tetragonal FeSe (iron selenide) (P4/nmm), 2D sheet, 3 layers by r2SCAN meta-GGA (remark: doubtful) → work function Φ 4.46 eV; vs expt.: FeSe (P4/nmm): work function 5.05 eV (on the (001) face, by laser photoemission, on a cleaved crystal)
monoclinic NbAs2 (niobium diarsenide) (C2/m), (100) surface, 12.3 Å film by GGA-PBE → work function Φ 4.67 eV